Simulation summary

DFT (PBEsol) gives ordered Rb₀.₅K₀.₅MgF₃ (space group Fm3̄m) a volume per atom of 13.1 Å^3/atom.
DFT-LDA gives rocksalt indium(III) nitride (space group Fm3̄m) ((001)-plane biaxial strain: +0.75%) a volume per atom of 12.5 Å^3/atom. In experiments on unstrained InN (P63mc), the volume is 15.39 Å³/atom (diffraction).
DFT (PBEsol) predicts that FeSr₂TeO₆ (space group I4/m) has a formation energy per atom of -1.99 eV atom⁻¹.
DFT (PBEsol) gives ordered Hf₀.₅Ti₀.₅C (space group P4/mmm) a N(E) within ~0.2 eV of E_F of 0.150 states/eV per atom, a shear modulus (VRH average) of 186.5 GPa, a Hill-averaged Young's modulus of 449.7 GPa, a single-crystal elastic constant C11 of 497.9 GPa, a single-crystal elastic constant C12 of 156.9 GPa and a single-crystal elastic constant C13 of 107.6 GPa.
DFT (PBEsol) predicts that NaGaO2 (space group Pna21) has a volume per atom of 13.2 Å^3/atom. Measurements on NaGaO2 (Pna21) find a volume of 13.12 Å³/atom (diffraction).
r2SCAN meta-GGA gives ZrGa (space group P6̄m2) (using the HfZr cell parameters) a lowest Γ-point phonon frequency excluding acoustic modes (imaginary reported as negative) of 71.21 cm⁻¹.
DFT (PBE) gives ordered Ge₀.₇₅Si₀.₂₅ (space group P3m1) a unit-cell parameter a of 4.011 Å, a cell parameter along the c axis of 13.18 Å, a crystal density of 4.448 g/cm3 and a mean nearest-neighbour distance of 2.453 Å.
DFT (PBEsol) predicts that TiTa₂N₃ (space group P6̄) (using the Ta₂VN₃ cell parameters) has a mean nearest-neighbour distance of 2.042 Å and an avg. NN distance at the Ti site (6 neighbors) of 2.096 Å.
r2SCAN meta-GGA predicts that ordered TiGa₀.₅Al₀.₅ (space group Cmmm) ((100)-plane biaxial strain: -0.75%) has a N(E) within ~0.2 eV of E_F of 0.724 states/eV per atom and an average band velocity magnitude at E_F of 3.636 10⁵ m/s.
PBE+D3 gives Na3As-type sodium antimonide an average electron effective mass of 0.07 m_0.
SevenNet-l3i5 (machine-learned potential) gives Zr₂ScNaO₆ (space group Pmm2) a volume per atom of 14.5 Å^3/atom.
MACE-MPA-0 (machine-learned potential) predicts that RuZrSr₂O₆ (space group Pmm2) has a formation energy per atom of -2.62 eV atom⁻¹.
DFT (PBEsol) gives Sn₃Ni₂Co₄Fe₃ (space group P3̄m1) (remark: doubtful: it includes the strain energy of another functional's geometry) a formation energy per atom of 0.01 eV atom⁻¹.
DFT (PBE) gives ordered Si₀.₅Ge₀.₂₅Sn₀.₂₅ (space group P3m1) (under uniaxial strain of +0.75% in the [112̄0] direction) a volume per atom of 25.1 Å^3/atom.
DFT (PBE) predicts that GaBaGeH (space group P3m1) has a unit-cell parameter a of 4.374 Å, a cell parameter along the c axis of 5.231 Å and a crystal density of 5.378 g/cm3. Measurements on it find a = 4.334, c = 5.189 Å (diffraction).
WC predicts that B₂NP (space group P3m1) has a calculated band gap of 0.33 eV.